DFT results

r²SCAN predicts that LaNb<sub>3</sub>O<sub>8</sub> (Pmma) has a bulk modulus B of 185 GPa.
r2SCAN+rVV10 gives the (012) surface of MgSnAsP (I212121) a specific surface energy of 0.9 J/m².
r2SCAN+U+rVV10 predicts that CaTiCl6 (R-3) has a ρ<sub>calc</sub> of 2.54 g/cm3 and an energy relative to competing phases of 39 meV/atom.
r²SCAN predicts that Be<sub>2</sub>Si<sub>2</sub>AsP<sub>3</sub> (C2) has a maximum directional lattice thermal conductivity at 300 K from the Boltzmann transport equation with r2SCAN of 85.85 W/m·K.
r²SCAN gives the (10-10) surface of W2Si3O12 (P321) a specific surface energy of 1.3 J/m².
AMSET without the carriers' screening of phonons (r2SCAN's bands fitted to HSE06's, with spin-orbit coupling) predicts that ZrCoBi (F-43m) has a polar optical phonon (POP) fraction of intrinsic hole scattering at 900 K of 90 %, a p-type power factor anisotropy at 900 K (AMSET, best-axis peak over worst-axis value at the same doping) of 1.0, a (S²σ)_max for hole doping along the highest-PF axis (AMSET, T = 900 K) of 58.4 μW/(cm K²), a σ (p = 10¹⁹ cm⁻³, 900 K, AMSET) of 25 S/cm and a μ<sub>p</sub> from AMSET at 900 K and 10¹⁹ holes/cm³ of 15 cm²/Vs.
r2SCAN+U predicts that Cu2PtO3 (Cccm) has an average volume per atom of 11 A^3/atom.
a fit to the RPA's screening (on r2SCAN's bands) gives Ba<sub>3</sub>Y<sub>4</sub>O<sub>9</sub> (P6<sub>3</sub>22) a range-separation parameter of the model dielectric function of 1.35 Å⁻¹.
r²SCAN gives ZnBe<sub>4</sub>Te<sub>5</sub> (I-4) a ρ<sub>calc</sub> of 5.17 g/cm3, an energy relative to competing phases of 7 meV/atom and an atomisation energy per atom of 3.28 eV/atom.
r²SCAN predicts that MgTi<sub>2</sub>N<sub>3</sub> (Fddd) has an elastic shear modulus of 193 GPa and an elastic modulus (E) of 459 GPa.
Meep, on r2SCAN predicts that TaNi<sub>2</sub>Te<sub>2</sub> (Pnma) has a wire-grid extinction ratio (ER) at λ = 365 nm of 32.0 dB and a wire-grid polarizer transmittance at 365 nm of 65 %.
As measured, MgAl2O4 (Fd-3m) has a volume of 9.42 Å³/atom (diffraction). r²SCAN predicts that MgAl<sub>2</sub>O<sub>4</sub> (I-42d) has an average volume per atom of 13 A^3/atom.
r²SCAN gives a zeta-V<sub>4</sub>C<sub>3</sub>(10-17) slab a specific surface energy of 1.9 J/m².
r²SCAN predicts that a Mg<sub>5</sub>Ag<sub>2</sub>Sb<sub>4</sub>(102) slab (I-42m) has a specific surface energy of 0.5 J/m².
r²SCAN predicts that Ti<sub>12</sub>Ir<sub>2</sub>PtSi (Fm-3) has an elastic shear modulus of 52 GPa and an elastic modulus (E) of 140 GPa.
r2SCAN+U predicts that V<sub>3</sub>O<sub>3</sub>Cl<sub>2</sub>F (I4/m) has a ΔE<sub>f</sub> of -2.3 eV/atom.
derived from Berry phases for the Born charges (r2SCAN+rVV10) predicts that MnSb<sub>2</sub>S<sub>4</sub> (R-3m) has a mean Born effective charge Z* of antimony of 4.95 e.
r²SCAN predicts that Co<sub>2</sub>AlGe<sub>2</sub> (P-3m1) has an average volume per atom of 13 A^3/atom.
SCAN gives MgTaVRh3Sb3 (Cm) a ΔE<sub>f</sub> of -0.7 eV/atom.
r²SCAN predicts that BaAlGe (P-6m2) has a total magnetic moment per atom of 0.0 Bohr magnetons per atom.
r²SCAN predicts that LiAlSi<sub>7</sub>As<sub>2</sub> (P-3m1) has a ΔE<sub>f</sub> of -0.2 eV/atom.
r2SCAN+rVV10 gives a Ru<sub>3</sub>In<sub>2</sub>Sb<sub>5</sub>(211) slab (I-43m) a specific surface energy of 1.2 J/m².
HSE06+D3 gives MnHfSi2Se6 (R3) a maximum on-site magnetic moment of 4.50 μ_B, a μ<sub>0M</sub> of 0.00 T and an energy of the lowest non-ferromagnetic order relative to the ferromagnetic state of -3 meV per magnetic atom.
When Mg2FeH6 (Fm-3m) is measured, the volume is 7.38 Å³/atom (diffraction). r²SCAN gives Mg<sub>2</sub>FeH<sub>6</sub> (Fm-3m) an average volume per atom of 7 A^3/atom.
r²SCAN gives the (100) surface of LaTiO2N (Ima2) a specific surface energy of 1.3 J/m².
r²SCAN gives a Sc<sub>3</sub>ZrSe<sub>4</sub>(100) slab (Pm-3m) a specific surface energy of 0.3 J/m².
As measured, HBO2 (P21/c) has a volume of 8.87 Å³/atom (diffraction). r²SCAN predicts that HBO<sub>2</sub> (Pna2<sub>1</sub>) has an average volume per atom of 7 A^3/atom.
r2SCAN+rVV10 gives HgIn<sub>2</sub>Te<sub>4</sub> (I-42m) a ΔE<sub>f</sub> of -0.4 eV/atom.
HSE predicts that Tl<sub>2</sub>Ca<sub>2</sub>Pb<sub>2</sub>Mg<sub>3</sub>Ge<sub>4</sub>S<sub>16</sub> (I-42d) has a calculated energy gap of 3.4 eV.
r²SCAN predicts that Mo<sub>2</sub>C (Pn-3m) has a total magnetic moment per atom of 0.0 Bohr magnetons per atom.
r²SCAN predicts that UNi<sub>3</sub> (P6<sub>3</sub>/mmc) has a calculated energy gap of 0.0 eV.
HSE predicts that BeCl<sub>2</sub> (P-4m2) has a calculated energy gap of 6.6 eV.